| Formula | Space group | Case | Theory | Average volume per atom [Å3/atom] | observed |
|---|---|---|---|---|---|
| NaSi | P3m1 | - | vdW-DF | 26.9 | NaSi (C2/c): volume = 24.23 Å³/atom (293 K, diffraction) |
| AlAs4NSb4 | I-4 | - | PBEsol | 23.6 | - |
| Mo3S3SeTe2 | Cm | - | rVV10 | 21.7 | - |
| BeCdSe2 | I-42d | - | r²SCAN+D4 | 21.9 | - |
| HfNbTa2Ge2 | Cmcm | at 5 GPa | BEEF-vdW | 17.5 | - |
| Ag3Ga | Pm-3m | - | r²SCAN | 16.9 | - |
| AlAsGa3N3 | Pm | - | PET-MAD-S 1.6 (machine-learned potential) | 13.4 | - |
| Nb2O8ScY | P2 | - | r²SCAN | 12.0 | - |
| AcCs2LaSe4 | P2/m | - | SCAN+rVV10 | 37.0 | - |
| Fe3MoSi2 | P4/mmm | +1.6% axial strain in the [001] direction | HISS | 10.7 | - |
| TaNi6Al | P4/mmm | - | BEEF-vdW | 12.0 | - |
| ordered In0.25Ga0.75P0.75Sb0.25 | P3m1 | -0.8% biaxial strain parallel to (11-20) | PET-OMat-S (machine-learned potential) | 24.2 | - |
| ordered GaP0.5Sb0.5 | R3m | - | MS-PBEl | 24.9 | - |
| AlB2-type ScZn2 | - | -2% biaxial strain parallel to (0001) | HSE06 | 17.1 | - |
| GeClBr | C2/m | - | LDA | 25.6 | - |
| C2CaCu | Amm2 | - | HSE03 | 13.3 | - |